Formula  Symmetry  Case  Functional  Remark  Result  expt.
CuSnF6  R-3, rhombohedral  -  revPBE  -  volume 15 Å³ per atom  volume 13.12 Å³/atom (diffraction)
MgHgBi  F-43m, cubic  -  DFT (PBE)  -  volume 30 Å³ per atom  -
Ta5NbN6  P-6, hexagonal  -  SevenNet-0 (machine-learned potential)  without LO-TO splitting  highest Γ-point phonon frequency 607 1/cm  -
Ge4SSe2Te  Cm, monoclinic  -  PBE0@PBE  -  calculated energy band gap 1.6 eV  -
GaAlBN3  P3m1, trigonal  -  r2SCAN meta-GGA  -  hole effective mass (harmonic mean over directions) 0.668 mₑ  -
Al3PAs2  P3m1, trigonal  -  GW (G₀W₀@PBEsol)  -  calculated minimum direct energy gap 2.975 eV  -
romarchite (SnO)  -  (001) biaxial strain, ε = -1.5%  r²SCAN+rVV10  -  density of electronic states g(E) within roughly 0.2 eV on either side of the Fermi level 0.054 states/eV per atom; energy relative to the unstrained structure 4.971 meV per atom; ⟨σ∥⟩ (tension positive) -3.089 GPa  -
Li2IrO3  C2/m, monoclinic  +3% uniaxial strain parallel to [001]  vdW-DF-cx  -  volume 13 Å³ per atom  -
ZnGeO2  P4mm, tetragonal  -  rev-vdW-DF2  -  ΔEf -1.1 eV/atom  -
NaAgB2C2  P-3m1  -  vdW-DF-cx  doubtful: it includes the strain energy of another functional's geometry  ΔEf 0.2 eV/atom  -
Ti2WVO8  Cmmm, orthorhombic  -  optB88-vdW  not the ground state  magnetization M 0.2 μB/atom  -
NaSb2NbO6  P4mm, tetragonal  -  r2SCAN meta-GGA  -  calculated minimum direct energy gap 1.509 eV  -
V2S5  Cmmm, orthorhombic  under an applied pressure of 1 GPa  MACE-MPA-0 (machine-learned potential)  -  volume 21 Å³ per atom  -
W2Mo  P-3m1  +1.5% biaxial strain in the (0001) plane, other dimensions held  PET-MAD-S 1.6 (machine-learned potential)  -  energy relative to the unstrained structure 11.13 meV per atom; ⟨σ∥⟩ (tension positive) 7.294 GPa  -
ZrTiSe4  P2_1/m, monoclinic  -  DFT-LDA  -  volume 21 Å³ per atom  ZrTiSe4 (P2/m): volume 23.13 Å³/atom (diffraction)
CdZn4S5  R3m, rhombohedral  (10-10) biaxial strain, ε = +2.4%  DFT (PBEsol)  -  volume 21 Å³ per atom  -
BiMnO3  Pm-3m, cubic  -  rev-vdW-DF2  -  degree of spin polarisation around EF -28.86 %; largest on-site spin moment 3.377 μ_B; total-energy difference E − E_R3m 72.53 meV per atom  BiMnO3 (monoclinic perovskite, C2): ordered moment 3.2 μB (for Mn, 20 K, neutron powder diffraction)
Ga2TeSe  R-3m  +1% biaxial strain in the (11-20) plane  PET-OMat-S (machine-learned potential)  -  volume 24 Å³ per atom  -
defect chalcopyrite ZnIn2Te4  -  under an applied pressure of 3 GPa  r2SCAN meta-GGA  -  hole effective mass (harmonic mean over directions) 0.222 mₑ  -
CuBr  -  sheet  HSE06 hybrid DFT  -  calculated energy band gap 3.2 eV  -
WMoS3Se  Cm, monoclinic  -  r²SCAN+D3(BJ)  -  calculated energy band gap 1.1 eV  -
Ge2STe  Pm  +0.8% biaxial strain in the (001) plane  DFT-LDA  -  energy relative to the unstrained structure 1.033 meV per atom; ⟨σ∥⟩ (tension positive) 0.899 GPa  -
In2PAs  I-42d, tetragonal  -  PET-MAD-S 1.6 (machine-learned potential)  -  frequency of the lowest Γ-point optical mode (negative values denote imaginary frequencies) 60.43 1/cm  -
MgGeN2  P3m1, trigonal  (0001) biaxial strain, ε = -2%  DFT (PBEsol)  -  perpendicular strain ε⊥ along the (0001) normal 0.953 %  -